First-principles data

Within GGA-PBEsol, Mg₂Ni₂Al (Immm, #71) is found to have a mean atomic volume of 15.0 Å3/atom.
Within HSE, alpha-tellurium dioxide (P4₁2₁2, #92) (+3% biaxial strain in the (001) plane) is found to have a mean atomic volume of 16.0 Å3/atom. In experiments on unstrained TeO2 (P41212), the volume is 14.70 Å³/atom (diffraction).
Within r²SCAN+D3(BJ), C10H6O2 (P-1) is found to have a mean atomic volume of 9.7 Å3/atom.
Co₃Bi (I4/mmm, #139) was studied in GGA-PBEsol, where its mean atomic volume equals 13.1 Å3/atom.
Within r²SCAN, Ag₇Al (I4/mmm, #139) is found to have a mean atomic volume of 17.0 Å3/atom.
Within MACE-MPA-0 (machine-learned potential), V₂MnGa (Ama2, #40) is found to have a mean atomic volume of 13.1 Å3/atom.
orthorhombic zinc germanium nitride (Pna2₁, #33) (+0.75% uniaxial strain along [100]) was studied in r²SCAN, where its mean atomic volume equals 11.4 Å3/atom. Experiment gives unstrained ZnGeN2 (Pna21) a volume of 11.40 Å³/atom (diffraction).
AlB5N3Sb3 (Amm2) was studied in r²SCAN+rVV10, where its mean atomic volume equals 15.1 Å3/atom.